Computed values

Compound	Space group	Functional	Remark	Theoretical electronic band gap [eV]	measured
margarosanite (Ca$_{2}$PbSi$_{3}$O$_{9}$)	-	DD-RSH-CAM with spin-orbit coupling	-	7.08	-
BaDy2S4	I41/amd	HSE06	4f levels left out	3.05	-
ZrSiO4	I41/amd	an optimally tuned hybrid with spin-orbit coupling	-	7.58	band gap = 7.1 eV (estimate from synchrotron-excited luminescence spectra)
LiBSe$_{2}$	I-42d	HSE06	-	2.76	-
Li2TiSiO5	P4/nmm	HSE06	-	5.25	-
cuspidine-type Nd$_{4}$Al$_{2}$O$_{9}$	-	HSE06	4f levels left out	5.60	-
titanium tin oxide (TiSnO$_{4}$)	Cmmm	DD-r²SCANH with spin-orbit coupling	-	3.98	-
Y$_{2}$GeI$_{2}$	R-3m	HSE06+D3	-	0.47	-
Ba$_{3}$AsP$_{2}$	P-62m	r²SCAN+rVV10	-	0.82	-
titanium aluminum boride (Ti$_{2}$AlB$_{2}$)	Cmmm	r2SCAN	-	0.00	-
silver indium tin sulfide (AgInSnS$_{4}$)	P4$_{1}$22	r2SCAN	-	1.16	-
Pb$_{2}$OF$_{2}$	P4$_{2}$/nmc	r2SCAN	-	3.30	-